First-principles data

Compound, Space group, Case, measured, Theory, Remark, Result
OsGe, P2₁3, -, -, GGA-PBE, -, volume per atom 15.2 Å³ per atom
CoNiAl, P3m1, -2.25% biaxial strain in the (10-10) plane, -, EAM (force field), -, volume per atom 11.4 Å³ per atom
La₂Ti₂O₇, Cmc2₁, -1.2% uniaxial strain along [010], unstrained La2Ti2O7 (P21): volume 12.65 Å³/atom (diffraction), GGA-PBEsol, -, volume per atom 12.4 Å³ per atom
FePt₂Ni, P4/mmm, -, -, GGA-PBEsol, -, D(E) averaged from about 0.2 eV below to about 0.2 eV above EF 0.869 states/eV per atom; avg. Fermi velocity vF 3.492 10⁵ m/s; electron spin polarization in an energy window around EF -53.65 %; max. atomic spin moment ms 3.105 Bohr magnetons
W2MoS3Se3, -, "sheet, +1.2% uniaxial strain in its plane, at right angles to a shortest lattice vector", -, r²SCAN, doubtful, valence band maximum below the vacuum level 5.57 eV
8H-SiC, -, -0.8% biaxial strain in the (10-10) plane, "unstrained SiC (8-layer polytype, P63mc): volume 10.34 Å³/atom (diffraction)", GGA-PBEsol, -, volume per atom 10.2 Å³ per atom
CaAuNiP₂, I4̄m2, -, -, MACE-MPA-0 (machine-learned potential), -, volume per atom 16.8 Å³ per atom
HfSn3O8, Cmmm, -, -, HSE, -, calculated energy band gap 3.60 eV